First-principles data

| compound | space group | method | V/N [Å³ per atom] | experimental value |
|---|---|---|---|---|
| Al3Zr5 | I4/mcm | DFT-r2SCAN | 20.7 | - |
| CaB2C6 | Fmm2 | DFT-r2SCAN | 11.4 | - |
| InCu4Mg | F-43m | DFT-r2SCAN | 14.2 | - |
| TiSe5 | Cmcm | DFT-r2SCAN | 25.5 | - |
| AlBa3O5 | Pnma | DFT-r2SCAN | 17.2 | - |
| Al3CoEr | Pnma | DFT-r2SCAN | 17.0 | - |
| beta-tellurium trioxide | - | DFT-HSE06 | 11.5 | volume 11.27 Å³/atom (diffraction) |
| calcium metaniobate | Cmcm | DFT-HSE06 | 12.9 | CaNb2O6 (Pbcn): volume 12.41 Å³/atom (diffraction) |
| Be4Te3Se | P-4m2 | DFT-HSE06 | 20.9 | - |
| PbBaCl2F2 | P4/nmm | r2SCAN+rVV10 | 21.4 | - |
| Heusler Rh2CuSn | Fm-3m | DFT-r2SCAN | 14.6 | volume 14.51 Å³/atom (diffraction) |
| Pt8Ho2B | Amm2 | DFT-r2SCAN | 17.0 | - |
| Al4Au3Sr | P4/mmm | DFT-r2SCAN | 20.1 | - |
| struvite-type TlMgPO4·6H2O | - | r2SCAN+rVV10 | 9.2 | - |
| LiKTe | P4/nmm | HSE06+D3 | 27.3 | volume 30.12 Å³/atom (diffraction) |
| IST | Immm | r2SCAN+rVV10 | 28.8 | - |
| NaMgSb | P4/nmm | rev-vdW-DF2 | 27.3 | volume 27.57 Å³/atom (diffraction) |
| Ba3ZnNb2O9 | P-3m1 | r2SCANh | 13.7 | - |
| CoVP | Pnma | DFT-r2SCAN | 11.4 | - |
| W3Ni2N | P4132 | DFT-r2SCAN | 12.1 | - |
| BeCsBr3 | R3m | r2SCAN+rVV10 | 32.9 | - |
| MnLaSrSbO6 | Pc | DFT-r2SCAN | 13.2 | - |
| Ir7Fe | Fm-3m | DFT-r2SCAN | 14.0 | - |
| Cd4BeTe5 | I-4 | HSEsol | 31.0 | - |